Calculated properties

Calculations on orthorhombic Ag3 Au3 Sn2 (Pmm2, orthorhombic) (+1.6% uniaxial strain parallel to [010]) with GGA-PBEsol yield a mean atomic volume of 19.0 Å³/atom.
Calculations on trigonal Al4 S1 Se1 Te2 (P3m1, trigonal) with DFT-LDA (remark: without LO-TO splitting) yield an ω_max(Γ) of 454 cm⁻¹.
With SevenNet-0 (machine-learned potential), we obtain for monoclinic Ni3 Sn4 (C2/m, monoclinic) (P = 1.5 GPa) a mean atomic volume of 18.0 Å³/atom. In experiments on Ni3 Sn4 (C2/m) at ambient pressure, the volume is 17.86 Å³/atom (diffraction).
With PET-OMAD-S+D3(BJ) (machine-learned potential), we obtain for monoclinic S4 Sn1 Zr1 (P2/m, monoclinic) a formation energy from the elements of -1.08 eV atom⁻¹.
Calculations on rhombohedral Mg3 O5 Zn2 (R-3m, rhombohedral) with DFT-LDA (remark: doubtful: it includes the strain energy of another functional's geometry) yield a formation energy from the elements of -2.57 eV atom⁻¹.
Calculations on tetragonal Ba1 Cu1 F1 Se1 (P4/nmm, tetragonal) with RPBE yield a calculated band gap of 1.43 eV. Experimentally, it has a band gap of 3.0 eV (P4/nmm, 298 K, bulk, undoped).
Calculations on tetragonal Nb1 O4 Ru1 (I-4m2, tetragonal) with GGA-PBEsol yield a formation energy from the elements of -1.84 eV atom⁻¹.
With r2SCAN meta-GGA, we obtain for tetragonal Ga2 Ni1 Ru1 (P4/mmm, tetragonal) (P = 6 GPa) a density of states N(E) averaged over approximately E_F ± 0.2 eV of 0.329 states/eV per atom and a Fermi velocity averaged over the Fermi surface of 5.840 10⁵ m/s.
With GGA-PBE, we obtain for TaVO4 (Cmmm) (on the lattice of TaNbO4) a magnetic moment per atom of 0.31 μB/atom.
Calculations on orthorhombic Al2 As3 In2 P1 (Pmm2, orthorhombic) with PET-MAD-S 1.6 (machine-learned potential) yield a mean atomic volume of 24.9 Å³/atom.
Calculations on orthorhombic As1 Ga3 P1 Sb1 (Imm2, orthorhombic) (biaxially strained by +0.5% in the (001) plane) with PET-OMat-S+D3(BJ) (machine-learned potential) yield a mean atomic volume of 24.0 Å³/atom.
Calculations on orthorhombic Ge2 O8 Si1 Sn1 (Cmmm, orthorhombic) (-1.5% uniaxial strain parallel to [100]) with GGA-PBEsol yield a lattice parameter along the a axis of 6.142 Å, a lattice parameter b of 6.335 Å, a unit-cell parameter c of 5.899 Å, a mass density of 6.077 g/cm3, an average nearest-neighbor distance of 1.854 Å and a minimum first-shell distance around Si of 1.775 Å.
Calculations on monoclinic Hf1 N6 Ti4 Zr1 (C2/m, monoclinic) with GGA-PBEsol yield a mean atomic volume of 10.1 Å³/atom.
With mBJ, we obtain for orthorhombic Se1 V1 (Cmcm, orthorhombic) (P = 2 GPa) a magnetic moment per atom of 0.00 μB/atom.
With PET-OMat-S (machine-learned potential), we obtain for hexagonal N1 W1 (P-6m2, hexagonal) (with the lattice vectors of NbN) a bulk modulus B_0 of 258 GPa. As measured, unstrained N1 W1 (P-6m2) has a bulk modulus of 383 GPa.
With rev-vdW-DF2, we obtain for trigonal S4 Se4 Si1 Sn3 (P-3m1, trigonal) a mean atomic volume of 23.3 Å³/atom.
Calculations on cubic Cs1 K1 O1 (F-43m, cubic) ((111)-plane biaxial strain: +1.6%, cell clamped out of plane) with GGA-PBE yield a ΔE vs. the undeformed cell of 1.508 meV/atom and an average in-plane stress (tensile positive) of 0.636 GPa.
With rSCAN, we obtain for tetragonal Al2 Ba1 O6 Zr1 (I-42m, tetragonal) a mean atomic volume of 10.8 Å³/atom.
With GGA-PBE, we obtain for orthorhombic Ca2 O6 Ti1 Zr1 (Pmm2, orthorhombic) (remark: without LO-TO splitting) an ω_max(Γ) of 745 cm⁻¹.
Calculations on half-Heusler MgCuSb ((001)-plane biaxial strain: +1.5%, cell clamped out of plane) with AM05 yield a lowest zone-center optical phonon frequency (negative if imaginary) of 159.0 cm⁻¹.
Calculations on Li2ScTaS4 (P2/m) with GGA-PBEsol yield a density of states N(E) averaged over approximately E_F ± 0.2 eV of 0.343 states/eV per atom.
Calculations on hexagonal Hf1 Re2 (P63/mmc, hexagonal) (biaxially strained by +0.75% in the (0001) plane) with GGA-PBEsol yield a lowest zone-center optical phonon frequency (negative if imaginary) of 71.27 cm⁻¹.
With GGA-PBEsol, we obtain for tetragonal Co3 Fe2 Ni3 (P-4m2, tetragonal) a mean atomic volume of 10.6 Å³/atom.
Calculations on trigonal C4 Si2 Ta3 Ti3 (P3m1, trigonal) with DFT-LDA yield a density of states N(E) averaged over approximately E_F ± 0.4 eV of 0.384 states/eV per atom.
With GGA-PBEsol, we obtain for Ba2SnZrO6 (P4/mmm) a mass density of 6.726 g/cm3, an average nearest-neighbor distance of 2.238 Å, a lattice parameter along the a axis of 4.166 Å, a unit-cell parameter c of 8.261 Å and an avg. NN distance at the Sn site (6 neighbors) of 2.071 Å.
With mBJ, we obtain for monoclinic WO3 (P21/c, monoclinic) a calculated band gap of 2.10 eV. In experiments on it, the band gap is 2.6 eV.
With HSE06 hybrid DFT, we obtain for rhombohedral Cr2 Te3 (R-3, rhombohedral) (+1.2% uniaxial strain parallel to [0001]) a calculated band gap of 0.00 eV.
Calculations on orthorhombic Cd1 Mg2 O4 Zn1 (Amm2, orthorhombic) (biaxially strained by -2.4% in the (001) plane) with GGA-PBEsol yield a d_max from Zn to its first coordination shell of 2.008 Å and a strain component in the direction normal to (001) of 2.390 %.
With HSE06@PBE, we obtain for rhombohedral Bi1 Li2 Nb1 O6 (R-3, rhombohedral) a calculated band gap of 2.94 eV.
Calculations on rock-salt YS (Fm-3m) (at 2 GPa) with GGA-PBE yield a mean atomic volume of 20.7 Å³/atom. Experiment gives YS (Fm-3m) at ambient pressure a volume of 20.65 Å³/atom (diffraction).
Calculations on orthorhombic Ag1 Li1 S6 Ta2 (Cmmm, orthorhombic) with DFT-LDA yield a calculated band gap of 0.00 eV.
With r2SCAN meta-GGA, we obtain for a two-dimensional structure of Bi2 Ge1 Te4 (remark: doubtful) a valence band maximum below the vacuum level of 4.78 eV.